Formula; Space group; System; experimental value; Method; Remark; Result
manganese monoarsenide; Pnma; -1% (001) biaxial strain; -; PET-OMat-S (machine-learned potential); -; "total energy per atom referenced to zero strain 2.049 meV/atom; mean in-plane normal stress in the tension-positive convention -2.361 GPa"
AuCu2Zr; Fm-3m; -; -; PBEsol; -; "D(E) averaged from about 0.2 eV below to about 0.2 eV above EF 0.510 states/eV per atom; average electron speed at the Fermi level 4.930 10⁵ m/s; polycrystalline shear modulus in the Voigt-Reuss-Hill approximation 50.85 GPa; isotropic Young's modulus in the Voigt–Reuss–Hill (VRH) scheme 138.5 GPa; elastic stiffness coefficient c11 191.9 GPa; elastic stiffness coefficient c12 154.7 GPa"
SiC3; Pmm2; at 8 GPa; -; PBE+D3(BJ); -; D(E) averaged from about 0.2 eV below to about 0.2 eV above EF 0.071 states/eV per atom
Al6GaYN8; Pm; -; -; PET-OMAD-S (machine-learned potential); -; lowest zone-center optical phonon frequency (negative if imaginary) 87.93 cm-1
ZnMgO2; R-3m; -1% strain applied along the [1-100] axis; -; PET-OMAD-S (machine-learned potential); -; V/N 9.5 Å^3/atom
dilithium metasilicate; Cmc21; -; -; r²SCAN; without LO-TO splitting; maximum zone-center phonon frequency (no LO-TO splitting) 1036 cm-1
IrRuTi2O8; Cmm2; -3% strain applied along the [010] axis; -; PBE; -; "D(E) averaged from about 0.4 eV below to about 0.4 eV above EF 0.423 states/eV per atom; electron spin polarization in an energy window around EF -1.99 %; largest local magnetic moment (spin contribution) 0.487 μ_B; total energy per atom referenced to zero strain 9.992 meV/atom; uniaxial stress (tension positive) -9.649 GPa"
CdSeMoO6; -; atomically thin sheet, under an in-plane biaxial strain of +1.5%; -; HSE06@PBE; -; calculated Eg^dir 5.056 eV
cubic potassium metatantalate; -; -; bulk modulus = 235 GPa (cubic perovskite, adiabatic); PET-MAD-S 1.6 (machine-learned potential); -; bulk modulus K 182 GPa
Mn2CsP6O18; P-1; -; -; PBE+U; -; V/N 15.4 Å^3/atom
MoW3S7Se; P3m1; (0001)-plane biaxial strain: +2%, cell clamped out of plane; -; GFN1-xTB (tight binding); -; calculated bandgap energy 0.00 eV
Mg3Cu2O4Cl2; I4/mmm; -; -; r²SCAN+D3(BJ); -; D(E) averaged from about 0.4 eV below to about 0.4 eV above EF 0.138 states/eV per atom
In3AsSb2; Imm2; +2.25% (001) biaxial strain; -; PET-OMAD-S (machine-learned potential); -; V/N 32.9 Å^3/atom
TiSiTaC3; C222; -; -; PET-OMAD-S (machine-learned potential); -; "polycrystalline shear modulus in the Voigt-Reuss-Hill approximation 67.24 GPa; isotropic Young's modulus in the Voigt–Reuss–Hill (VRH) scheme 180.7 GPa; maximum phonon frequency at Γ (simulation cell) 768.1 cm-1; energy relative to the Imm2 ordering 5.995 meV/atom; νH 0.344; isotropic aggregate VP 6.576 km/s"
SnSi4C3Ge2; R3m; -; -; GFN1-xTB (tight binding); -; D(E) averaged from about 0.2 eV below to about 0.2 eV above EF 0.108 states/eV per atom
C15 V2Ta; Fd-3m; -; volume = 15.29 Å³/atom (diffraction); RPBE; -; V/N 15.5 Å^3/atom